## WMoN2 [P-6m2], O substituting for N, under +1% of biaxial strain in the (0001) plane, 12.5% O
DFT-PBE results
a: 2.901 Å
length of lattice vector c: 5.880 Å
doped-site bond distance d_avg, averaged over the 6 nearest neighbours: 2.350 Å
per-atom volume change ΔV/V_0: 2.585 %

## (11-20) Al3N2As surface [P3m1], 9.8 Å film
vdW-DF-cx results
average DOS within approximately ±0.2 eV of the Fermi level: 0.057 states/eV per atom

## (11-20) In2PAs surface [R3m], 4.3 Å film
PBE+D3(BJ) results
VBM depth below vacuum: 5.09 eV

## h-MgO [P63/mmc], (11-20) surface, 10.5 Å film
DFT-PBE results
remark: doubtful: it includes the strain energy of another functional's geometry
surface energy γ: 1.12 J/m²
experiment: MgO (Fm-3m): mean surface energy = 1 J/m² (298 K)

## In2Al3P4As [Imm2], (100) surface, 6.0 Å film
DFT-PBE results
calculated smallest direct gap: 0.779 eV

## Ni [Fm-3m], neutral Ni vacancy (V_Ni), 27-atom cell
DFT-PBE results
remark: doubtful: the average over energy may be far from the value at the Fermi level itself, and can even change the other way
spin polarisation in the vicinity of the Fermi level: -68.67 %

## CaMgHfGe2 [Cmmm]
DFT-PBE results
mean atomic volume: 21.4 Å³ per atom

## InSb [P4/mmm]
PET-OMAD-S (machine-learned potential) results
mean atomic volume: 26.2 Å³ per atom
experiment: InSb (F-43m): volume = 33.85 Å³/atom (diffraction)

## Li2O [Fm-3m]
DFT-PBEsol results
formation energy: -1.87 eV per atom
experiment: formation enthalpy = -597.9 kJ/mol (cubic, 298.15 K)

## CdZn2SSe2 [Cm]
DFT (LDA) results
polycrystalline transverse sound velocity: 2.235 km/s
Θ_D (elastic): 264.5 K

## Mg4SnSi3N8 [C2], neutral vacancy on the Mg sublattice (V_Mg) (site 3 of 3), 32-atom cell, from the pure elements
PBE+D3(BJ) results
remark: doubtful: it includes the strain energy of another functional's geometry
formation enthalpy: 6.25 eV

## Al5P4As [Cm], neutral vacancy on the P sublattice (V_P) (site 1 of 2), 30-atom cell
DFT-PBEsol results
remark: doubtful: it relaxed to a cell whose proportions differ from the given one's by over 8%
calculated maximum gap around the Fermi energy: 0.693 eV
calculated electronic gap between occupied and empty levels: 0.065 eV

## BN [P-6m2]
optB88-vdW results
calculated smallest direct gap: 4.524 eV
experiment: BN (hexagonal (layered), P63/mmc): smallest direct gap = 6.42 eV (film, 300 K, photocurrent excitation spectroscopy)

## (100) PrAg2Si2 surface [I4/mmm], 4.2 Å film
DFT-PBE results
net spin moment: 0.46 Bohr magnetons per atom

## 6H-ZnS
DFT (LDA) results
calculated maximum gap around the Fermi energy: 2.184 eV
calculated electronic gap between occupied and empty levels: 2.184 eV
experiment: band gap = 3.84 eV (6H)

## (001) rock-salt TiN surface [Fm-3m], 4.2 Å film
DFT-PBEsol results
work function φ: 2.64 eV
experiment: TiN (Fm-3m): work function = 3.75 eV